DFT results

Calculations on triclinic KY2BiAl2Ti2O12 [P1] with MS2 yield a volume of 11.0 Å³ per atom.

With r2SCAN+U, we obtain for orthorhombic NaCoRh2O5 [Cmcm] a net magnetic moment of 0.11 μB per atom.

With Boltzmann transport at a constant relaxation time (r2SCAN's bands fitted to HSE06's, with spin-orbit coupling), we obtain for monoclinic ScWB4 [P2/m] (temperature: 600, bands: hse06, doping: 20) a Seebeck coefficient with 10²⁰ electrons per cm³ at 600 K from the bands alone of -58 μV/K, a conductivity mass with 10²⁰ electrons per cm³ at 600 K of 0.43 mₑ, a complexity factor with 10²⁰ electrons per cm³ at 600 K of 2.4, a Seebeck coefficient with 10²⁰ holes per cm³ at 600 K from the bands alone of -8 μV/K, a conductivity mass with 10²⁰ holes per cm³ at 600 K of 0.73 mₑ and a complexity factor with 10²⁰ holes per cm³ at 600 K of 1.3.

With r2SCAN, with independent particles, we obtain for tetragonal Ta3Pd2Se [P4/nmm] a film's extinction coefficient k at 248 nm of 2.50 and a film's refractive index n at 248 nm of 2.39.

Calculations on cubic MgZr6In [Fm-3m] with r²SCAN yield a net magnetic moment of 0.00 μB per atom.

With r²SCAN, we obtain for kyanite (Al2SiO5) [P-1] a lattice thermal conductivity along a at 600 K by the Boltzmann equation in r2SCAN of 11.11 W/(m K), a lattice thermal conductivity along b at 600 K by the Boltzmann equation in r2SCAN of 9.86 W/(m K), a lattice thermal conductivity along c at 600 K by the Boltzmann equation in r2SCAN of 11.11 W/(m K), a free path beyond which half of the heat is carried at 600 K by the Boltzmann equation in r2SCAN of 33.0 nm, a mean lattice thermal conductivity with one isotope of each element at 600 K by the Boltzmann equation in r2SCAN of 10.67 W/(m K) and a share of the heat-carrying phonons' scattering that is by four-phonon collisions at 600 K by the Boltzmann equation in r2SCAN of 4.5 %.

Calculations on orthorhombic ReRu2IrSi6 [Pbcn] with r²SCAN yield a theoretical band gap of 0.28 eV.

In experiments on Zr (α (hcp), P63/mmc), the mean surface energy is 1.9 J/m². With r2SCAN+D4, we obtain for the rhombohedral Zr (10-17) surface [R-3m] a surface energy of 1.67 J/m².

With HSE, we obtain for Ti3Po2O10 [P-1] a theoretical band gap of 3.28 eV.

With r2SCAN+rVV10, we obtain for K3V5O14 [P-1] a theoretical band gap of 2.55 eV.

With strained cells' levels (r2SCAN, without spin-orbit coupling), we obtain for monoclinic BaLaThAu3Bi4 [Cc] (temperature: 300, bands: hse06, carriers: holes, doping: 19) a holes' deformation potential of 0.7 eV.

With GGA-PBEsol, we obtain for tetragonal Ta13Nb2 [P42/mnm] a volume of 18.1 Å³ per atom.

With r²SCAN, we obtain for tetragonal Tl2ZnSiTe4 [I-42m] a volume of 31.4 Å³ per atom.

Calculations on the cubic NaB12 (311) surface [Fm-3m] with r²SCAN yield a surface energy of 1.74 J/m².

With r²SCAN, we obtain for the orthorhombic NaAl4Mo3Re4O27 (001) surface [Pmc21] a surface energy of 1.02 J/m².

With r2SCAN+U, we obtain for tetragonal Pb3Mg2GeV2O12 [I41/acd] a net magnetic moment of 0.00 μB per atom.

With r2SCAN+rVV10, we obtain for Cs2RbBiTe3 [P213] a formation energy of -0.98 eV per atom.

With r²SCAN, we obtain for FeCo10B3 [Fm-3m] a net magnetic moment of 1.24 μB per atom.

Measurements on Fe3Al2Si3 (P-1) find a band gap of 0.18 eV (polycrystal, Arrhenius plot of resistivity). Calculations on tetragonal Fe3Al2Si3 [P-4n2] with HSE yield a theoretical least direct gap of 1.07 eV.

With r²SCAN, we obtain for the monoclinic Cs4RbSiBiAs2 (10-1) surface [P21/m] an ionization potential of 1.70 eV.

With r²SCAN, we obtain for hexagonal La2YTe3 [P-62m] a density of 6.25 g/cm³, a cohesive energy of 4.80 eV/atom and a states at Fermi level of 0.299 per eV per atom.

Calculations on K2InGaSn4 [Cc] with HSE yield a theoretical least direct gap of 1.15 eV.

Calculations on cubic HgGa2O4 [Fd-3m] with r²SCAN yield a formation energy of -1.56 eV per atom.

With r²SCAN, we obtain for the hexagonal TaWAs2 (10-11) surface [P-6m2] a surface energy of 1.70 J/m².